Calculated properties

Q: What does r²SCAN give for La2ZnIrO6 (space group P21/c) (at 2.5 GPa)?
A: The max. atomic spin moment ms is 0.638 μB.
Experimentally, La2ZnIrO6 (monoclinic double perovskite, P21/c) at ambient pressure has an ordered moment of 0.87 μB (for Ir, 1.8 K, neutron powder diffraction).

Task: estimate the SCAN result for AuZn2Pb (space group P4/mmm, tetragonal).
Answer: N(E) within ~0.2 eV of EF 0.344 states/eV per atom and mean Fermi velocity ⟨vF⟩ 10.41 10⁵ m/s

Q: What does CHGNet 0.3.0 (machine-learned potential) give for Ti3NbRu3Co (space group P4mm, tetragonal)?
A: The atomic volume is 14.7 Å3/atom.

Q: What does GGA-PBEsol give for PbHgSeTe (space group Pmm2, orthorhombic)?
A: The calculated Eg is 0.00 eV.